L12 NiPt3 [Pm-3m], Zn substitutional on Pt (ZnPt), 4.17% Zn doping
functional: DFT-PBEsol
unit cell dimension a: 3.819 Å
average nearest-neighbor distance at the 12-coordinate dopant site: 2.677 Å
ΔV/V (per-atom volumes): -0.475 %

epsilon-gallium monotelluride, isolated sheet, 3-layer
functional: optB86b-vdW
IP: 4.91 eV
lab value: GaTe (C2/m): ionisation energy = 4.95 eV

Li4C2PN3 [Amm2]
functional: DFT-PBEsol
V/N: 14.4 Å³/atom

Se4 Ti3 [P6_3/m], (0001) slab, 7.1 Å thick film
functional: PET-OMat-S (machine-learned potential)
surface energy per unit area: 0.67 J/m²

Ge1 O8 Si1 Sn2 [Immm]
functional: DFT-PBE
mean interatomic distance between germanium and its 6 nearest neighbouring atoms: 1.945 Å

C5 N1 Zr6 [P-31m]
functional: MACE-MPA-0 (machine-learned potential)
bulk modulus K: 228 GPa

tellurium-I
functional: DFT-PBEsol
V/N: 31.8 Å³/atom
lab value: volume = 33.99 Å³/atom (diffraction)

β-trigermanium tetranitride, (0001) slab, 6.2 Å thick film
functional: HSE06@PBE
IP: 7.07 eV

Al1 Cd1 In1 O4 [R3m], Hg substitutional on In (HgIn), at a (0001) biaxial strain of +1.5% (ordered structure's axes), site fraction 1/4
functional: DFT-PBEsol
unit cell dimension a: 3.370 Å
unit cell dimension c: 26.83 Å
average nearest-neighbor distance at the 6-coordinate dopant site: 2.305 Å
ΔV/V (per-atom volumes): 0.696 %

1T-PtSSe, isolated sheet, 4-layer
functional: optB88-vdW
remark: doubtful
IP: 5.81 eV

Au1 Cu1 Sn2 [P-3m1], (11-20) slab, 8.5 Å thick film
functional: DFT-PBEsol
surface energy per unit area: 0.88 J/m²

WMo2Si6 [C222]
functional: PET-OMat-S (machine-learned potential)
E_f: -0.39 eV atom⁻¹

Co1 Ni2 [P-3m1], (0001) slab, 6.0 Å thick film
functional: DFT-PBEsol
net magnetic moment μ: 1.06 Bohr magnetons per atom

As1 In2 P1 [Pmn2_1], (100) slab, 8.6 Å thick film
functional: WC
remark: doubtful: it includes the strain energy of another functional's geometry
surface energy per unit area: 0.58 J/m²

Ag1 B2 F8 Rb1 [Amm2]
functional: AM05
remark: doubtful: the cell and its end members may not have kept one structure
energy relative to the composition-weighted average of RbBF4 and AgBF4 in their Cmcm forms: 20.49 meV/atom

AlBN2 [P-4m2]
functional: DFT-PBE
V/N: 8.2 Å³/atom

LuN [Fm-3m], (001) surface, 7.0 Å film
functional: TPSS
remark: doubtful: it includes the strain energy of another functional's geometry
surface energy per unit area: 1.25 J/m²

moganite (SiO2) [C2/c]
functional: HSE06@PBE
calculated min. direct gap: 7.973 eV
lab value: SiO2 (P42/mnm): optical gap = 8.75 eV (single crystal, 290 K, optical absorption threshold)

lanthanum silver oxysulfide [P4/nmm], (100) slab, 8.2 Å thick film
functional: PBE+D3(BJ)
remark: doubtful: it includes the strain energy of another functional's geometry
surface energy per unit area: 1.09 J/m²

C6 Si5 Sn1 [P3m1], neutral vacancy on the Si sublattice (VSi) (site 3 of 5), supercell of 48 atoms
functional: DFT (LDA)
total spin moment per cell: 0.000 Bohr magnetons
maximum spin magnetic moment on a single atom: 0.000 Bohr magnetons

Ge1 Ni3 Pt1 Si3 [Pm]
functional: revTPSS
remark: doubtful: it includes the strain energy of another functional's geometry
E_f: -0.54 eV atom⁻¹

Ni2 Pt1 [Immm], neutral Pt-on-Ni antisite defect (PtNi), supercell of 27 atoms
functional: DFT-PBEsol
density of electronic states g(E) within roughly 0.4 eV on either side of the Fermi level: 1.405 states/eV per atom
spin polarisation near the Fermi level: -50.21 %
maximum spin magnetic moment on a single atom: 0.782 Bohr magnetons

CsCl-type NiMn, (110) slab, 10.3 Å thick film
functional: DFT (r2SCAN)
remark: doubtful: it includes the strain energy of another functional's geometry
surface energy per unit area: 2.03 J/m²

Lu2 O7 Sc1 Ta1 [Ama2]
functional: DFT-PBEsol
V/N: 12.2 Å³/atom